Formula; Space group; System; measured; Method; Remark; Computed band gap [eV]
Sr₄P₂O; I4/mmm; at the lattice parameters of Sr₄As₂O; -; PBEsol; -; 1.3
inverse spinel zinc orthostannate; Imma; -; -; rVV10; -; 0.9
Hf₃N₄ (hafnium(IV) nitride); I-43d; -; "Hf3N4 (cubic Th3P4 type, I-43d): band gap = 1.8 eV (nearly direct; spectroscopy combined with theory, soft X-ray spectroscopy)"; SCAN; -; 2.2
BaNaP₆; Cm; [001]–[010] shear strain: +3.38%; -; LDA; -; 0.0
Li₂YBiS₄; C2/m; -; -; GW (G0W0@PBEsol); -; 2.8
ZnIn2O4; Pnma; at 1.5 GPa; -; PBEsol; -; 0.7
Pb2Hg3SeTe4; Imm2; +3.6% shear strain between [001] and [100]; -; TPSS; -; 0.6
double perovskite Ba₂CaTeO₆; -; under an applied pressure of 12 GPa; -; PBE0@PBE; -; 6.7
PbCdS2; R3m; on the lattice of PbCdSe2; -; rSCAN; -; 1.7
In₂PBr; -; two-dimensional crystal, biaxial strain ε∥ = +2.4%; -; HSE06@PBE; doubtful: the k-points may have missed a band edge, or a crossing of bands; 0.5
half-Heusler titanium cobalt antimonide; F-43m; +2.4% uniaxial strain parallel to [110]; -; PBE0; -; 2.1
LaPb₃; Pm-3m; -; band gap = 0 eV (Cu3Au type, a metal, no gap); WC; -; 0.0
Cs₄ZnCl₆; Im-3m; -; -; PBEsol; -; 3.9
Cd₂MgS₃; P3m1; -; -; LDA; -; 1.5
alpha-LiAlO2; R-3m; +1% uniaxial strain along [0001], other dimensions held; -; GW (G0W0@PBE); -; 9.2
CaMg₂PBi; P3m1; -; -; GW (G0W0@LDA); -; 1.1
Ta2NbMoP4; P3m1; -; -; PBEsol; -; 0.0
AlTaO4; Cmmm; at 9 GPa; -; LDA; -; 1.7
Mo₉PtCoCu; P4mm; -; -; PW91; -; 0.0
CdHgZn₂S₄; P3m1; ε_biax = -2% in the (0001) plane; -; HSE06; -; 1.6
NbWSe₄; C2/m; ε_biax = +2% in the (100) plane; -; PBE+D3(BJ); -; 0.0
Sr₂AlNbO₆ (strontium aluminum niobate); P4/mmm; ε_biax = -0.8% in the (001) plane; -; PBE0@PBE; -; 3.2
SrAg₂Hg; Cmcm; +3.6% uniaxial strain parallel to [001]; -; PBE; -; 0.0
monoclinic zirconium dioxide; P2₁/c; -; band gap = 5.5 eV; r2SCAN; -; 4.1